{"compound": "ordered GeSSe₀.₅Te₀.₅", "space_group": "Pm", "method": "HSE06+D3(BJ)", "calculated Eg [eV]": 0.00}
{"compound": "Ca-Zn-Sn compound Ca₂ZnSn₂", "space_group": "C2/m", "method": "rVV10", "calculated Eg [eV]": 0.00}
{"compound": "Fe-Co-Pt-Ni compound FeCo₃Pt₄Ni₆", "space_group": "Pm", "method": "r²SCAN", "calculated Eg [eV]": 0.00}
{"compound": "Cd₂ZnSSe₂", "space_group": "Cmc2₁", "method": "r²SCAN+rVV10", "calculated Eg [eV]": 1.43}
{"compound": "PdS₂O₅", "space_group": "C2/c", "method": "LMBJ", "calculated Eg [eV]": 1.67}
{"compound": "chromium vanadium molybdenum nitride (CrVMoN₃)", "space_group": "P3m1", "method": "PBEsol+DMFT", "calculated Eg [eV]": 0.00}
{"compound": "LuScTa2O8", "space_group": "P2", "system": "+1.5% biaxial strain in the (100) plane, other dimensions held", "method": "r²SCAN", "calculated Eg [eV]": 4.52}
{"compound": "27R-silicon carbide", "space_group": "R3m", "observed": "SiC (3C): band gap 2.3 eV (indirect; same value listed for 0 K and room temperature)", "method": "HSE06", "calculated Eg [eV]": 2.95}
{"compound": "Rb-Cd-Pb compound Rb₂CdPb", "space_group": "Cmcm", "method": "PBE0", "calculated Eg [eV]": 0.85}
{"compound": "titanium tin platinum telluride (TiSnPtTe₆)", "space_group": "Cm", "system": "-1.2% biaxial strain parallel to (010)", "method": "HSE06", "remark": "doubtful", "calculated Eg [eV]": 0.22}
{"compound": "WGeO₄", "space_group": "Pnna", "method": "sX-LDA", "calculated Eg [eV]": 1.52}
{"compound": "C₃H₂₀N₄Se₁₀", "space_group": "Fmm2", "method": "HSE06+D3", "calculated Eg [eV]": 1.97}
{"compound": "tantalum tungsten boride (Ta₃WB₄)", "space_group": "Cm", "system": "Cm atomic arrangement", "method": "LDA", "calculated Eg [eV]": 0.00}
{"compound": "moganite (silicon dioxide)", "observed": "SiO2 (phase not stated): band gap 8.6 eV", "method": "v2-sregTM", "calculated Eg [eV]": 5.92}
{"compound": "AsSe", "space_group": "C2/c", "system": "at 4.5 GPa", "observed": "AsSe (amorphous) at ambient pressure: optical gap 1.55 eV (298 K, glass; edge at 15% transmission, 0.178 cm thick (absorption about 8 cm-1), optical transmission)", "method": "HSE06+D3(BJ)", "calculated Eg [eV]": 1.19}
{"compound": "WSSe", "space_group": "Pm", "system": "+2.25% [001] uniaxial strain", "observed": "WSSe (P3m1): optical gap 1.9 eV (film, 1 layer, 0 K, photoluminescence)", "method": "r²SCAN+rVV10", "calculated Eg [eV]": 1.13}